DFT results

When HfMo3S6Te2 (space group P3m1) is calculated with r²SCAN+D3(BJ), the volume per atom is 20.5 Å3/atom. When AgTlSe2 (space group R-3m) is calculated with r²SCAN+D3(BJ), the volume per atom is 22.9 Å3/atom. Experiment gives AgTlSe2 (P-31m) a volume of 28.01 Å³/atom (diffraction). We ran GFN1-xTB (tight binding) on Al6P5As (space group C222) and found that its volume per atom is 21.4 Å3/atom. When AlB2N3 (space group Imm2) (+1% biaxial strain in the (010) plane) is calculated with PET-MAD-S 1.6+D3(BJ) (machine-learned potential), the volume per atom is 7.3 Å3/atom. We ran PET-OMat-S (machine-learned potential) on Mo4Cu (space group I4/m) and found that its volume per atom is 15.2 Å3/atom. When zinc-blende AlP is calculated with r2SCAN, the volume per atom is 20.6 Å3/atom. We ran r2SCAN on ScBiS3 (space group R3c) (+0.8% [1-100] uniaxial strain) and found that its volume per atom is 24.1 Å3/atom. We ran MACE-MPA-0 (machine-learned potential) on BaScSiF (space group P4/nmm) (biaxial ε_∥ = +1.5%, (100) plane) and found that its volume per atom is 25.8 Å3/atom. When Ag4SrAs2 (space group R-3m) is calculated with MACE-MPA-0 (machine-learned potential), the volume per atom is 21.5 Å3/atom. When ZnTe (space group F-43m) (+2.4% uniaxial strain along [001]) is calculated with LDA, the volume per atom is 26.8 Å3/atom. Measurements on unstrained ZnTe (F-43m) find a volume of 28.08 Å³/atom (diffraction). We ran PBEsol on Sc3Ir2In (space group P4/mmm) and found that its volume per atom is 18.2 Å3/atom. We ran MACE-MPA-0 (machine-learned potential) on Zn2OS (space group I-42d) (biaxial ε_∥ = -3.6%, (100) plane) and found that its volume per atom is 15.3 Å3/atom. When Fe7Pt (space group Im-3m) is calculated with EAM (force field), the volume per atom is 11.5 Å3/atom. When AuSO4 (space group I-4) is calculated with PBEsol, the volume per atom is 13.6 Å3/atom. Experimentally, AuSO4 (Pbca) has a volume of 14.71 Å³/atom (diffraction). We ran LDA on AgGaCl3Br (space group P1) and found that its volume per atom is 25.9 Å3/atom. We ran HSE06 on Fr6H2Br3Cl (space group Cm) and found that its volume per atom is 45.9 Å3/atom.